AcOBr (P4/nmm): theory against experiment

### Volume
| source | value | notes |
|---|---|---|
| r2SCAN+D4 | 22.95 Å³/atom | calculated |
| LDA | 21.86 Å³/atom | calculated |
| r²SCAN | 23.5 Å³/atom | calculated |
| MACE-MPA-0+D3(BJ) (machine-learned potential) | 21.88 Å³/atom | calculated |
| vdW-DF3-opt2 | 22.88 Å³/atom | calculated |
| r2SCAN+rVV10 | 23.01 Å³/atom | calculated |
| rev-vdW-DF2 | 23.03 Å³/atom | calculated |
| optB86b-vdW | 22.96 Å³/atom | calculated |
| r2SCAN+D3(BJ)-ATM | 23.18 Å³/atom | calculated |
| HSE06 | 23.45 Å³/atom | calculated |
| MACE-MPA-0 (machine-learned potential) | 23.26 Å³/atom | calculated |
| PBEsol | 22.5 Å³/atom | calculated |
| experiment | 22.62 Å³/atom | diffraction |

### Density
| source | value | notes |
|---|---|---|
| rev-vdW-DF2 | 7.76 g/cm³ | calculated |
| r2SCAN+D4 | 7.79 g/cm³ | calculated |
| optB86b-vdW | 7.79 g/cm³ | calculated |
| PBEsol | 7.94 g/cm³ | calculated |
| vdW-DF3-opt2 | 7.81 g/cm³ | calculated |
| r²SCAN | 7.61 g/cm³ | calculated |
| HSE06 | 7.622 g/cm³ | calculated |
| r2SCAN+rVV10 | 7.77 g/cm³ | calculated |
| experiment | 7.89 g/cm³ | PbFCl type, X-ray density from lattice constants, X-ray diffraction |
| experiment | 7.9 g/cm³ | tetragonal, 298 K |

### Lattice constant c
| source | value | notes |
|---|---|---|
| HSE06 | 7.656 Å | calculated |
| r²SCAN | 7.598 Å | calculated |
| PBEsol | 7.432 Å | calculated |
| experiment | 7.41 Å | - |

### Lattice constant a
| source | value | notes |
|---|---|---|
| PBEsol | 4.262 Å | calculated |
| HSE06 | 4.287 Å | calculated |
| r²SCAN | 4.308 Å | calculated |
| experiment | 4.27 Å | PbFCl type, X-ray diffraction |
| experiment | 4.29 Å | PbFCl type |
| experiment | 4.28 Å | - |